First-principles data

compound & space group & case & method & remark & largest local magnetic moment (spin contribution) [μB] & measured \\
\hline
half-Heusler CePdBi & - & - & DFT-r2SCAN & - & 0.972 & - \\
KLaCrO3 & Imm2 & on the lattice of KYCrO3 & DFT-HSE06 & - & 2.712 & - \\
Sr2FeBiO6 & Fm-3m & - & LAK & not the ground state & 4.130 & - \\
Sr5V3Mn2O15 & P-3m1 & - & PBE+U & - & 3.960 & - \\
gamma-HMnO2 & - & - & DFT-PBE & - & 3.800 & - \\
Li2FeO3 & Cmc21 & - & vdW-DF2 & - & 2.811 & - \\
manganese sesquioxide (Mn2O3) & R-3c & spins ferromagnetic & DFT-r2SCAN & - & 3.721 & Mn2O3 (Pbca): ordered moment = 3.3 μB (for Mn, 2 K, neutron powder diffraction) \\
bracewellite (HCrO2) & - & - & DFT-PBE & doubtful & 2.413 & - \\
Fe5Co4Pd & P4/mmm & - & vdW-DF-C09 & - & 2.920 & - \\
ordered GdGa0.5Al0.5O3 & R3 & - & DFT-HSE06 & - & 6.848 & - \\
Ba4EuTi2N6 & P-1 & - & PBE+U & - & 6.700 & - \\
LaNiGa & P2_1/c & - & DFT-PBE & - & 0.000 & - \\